Calculated properties

mBEEF gives La1 N1 O2 Sc2 (space group P-3m1, #164) a formation energy of -2.80 eV per atom.
r2SCAN predicts that Al2 As2 Bi1 In1 (space group P3m1, #156) (on the lattice of InAl2As2Sb) has a mean distance to the nearest neighbour of 2.501 Å and a mean distance from the Bi site to its 4 nearest neighbours of 2.701 Å.
r2SCAN predicts that Ba2 La1 O6 Ta1 (space group R-3, #148) (-2% biaxial strain in the (0001) plane) (remark: without LO-TO splitting) has a highest zone-center phonon frequency of 807 cm⁻¹.
PET-OMat-S+D3(BJ) (machine-learned potential) gives SbSeBr (space group Cmc21) a volume of 29.6 Å³ per atom.
PBEsol predicts that As4 Ca3 Ga2 (space group C2/c, #15) has a mean electron effective mass of 0.32 electron masses.
PBEsol predicts that Ba2 Br6 Rb1 Tl1 (space group R3, #146) (on the lattice of KTlBa2Br6) has a lowest optical phonon at the zone centre (negative if imaginary) of 29.17 cm⁻¹, a mean electronic relative permittivity of 3.133, a long-wavelength refractive index (mean over directions) of 1.770 and a birefringence (extraordinary less ordinary index) of -0.025.
HSE12s predicts that fluorite-type PtAl2 (-2.4% uniaxial strain along [001]) has a theoretical band gap of 0.00 eV. Measurements on unstrained PtAl2 (Fm-3m) find a band gap of 0 eV (a metal, no gap).
RPA@r2SCAN predicts that Cu1 Pd1 (space group R-3m, #166) has a formation energy of -0.13 eV per atom. As measured, Cu1 Pd1 (Pm-3m) has a formation enthalpy of -25.3 kJ/mol.
r2SCAN gives Pd3Au3Cu3InSn2 (space group P-1) a volume of 16.2 Å³ per atom.
r2SCAN+SOC predicts that Ag2 Ge1 Mg1 Se2 Te2 (space group C2, #5) has a mean electron effective mass of 0.10 electron masses.
PBEsol gives MgZn3S2Se2 (space group P3m1) (on the lattice of CdZn3S2Se2) (remark: without LO-TO splitting) a highest zone-center phonon frequency of 341 cm⁻¹.
PBEsol predicts that Ga1 Li1 Pt1 Zr1 (space group F-43m, #216) has a mean electron effective mass of 1.91 electron masses.
HSE06 predicts that In1 Sn2 (space group Pnnm, #58) has a density of states within about 0.2 eV of the Fermi level of 0.406 states/eV per atom.
r2SCAN+D3(BJ) gives Ga3 In1 Se3 Te1 (space group Cm, #8) a mean distance from Ga to its 4 nearest neighbours of 2.507 Å.
AM05 predicts that N6 Nb1 Ti5 (space group P-3m1, #164) (remark: doubtful: it includes the strain energy of another functional's geometry) has a formation energy of -1.94 eV per atom.
HSE06 gives NaCuSe (space group P-6m2) a theoretical smallest direct gap of 1.064 eV.